DFT results

Crystal; Space group; System; Method; Calculated smallest direct gap [eV]; measured
N; C222_1, No. 20; P = 2 GPa; HSE06+D3; 9.391; N2 (Pa-3): optical gap 8.5 eV (film, 6 K, VUV absorption)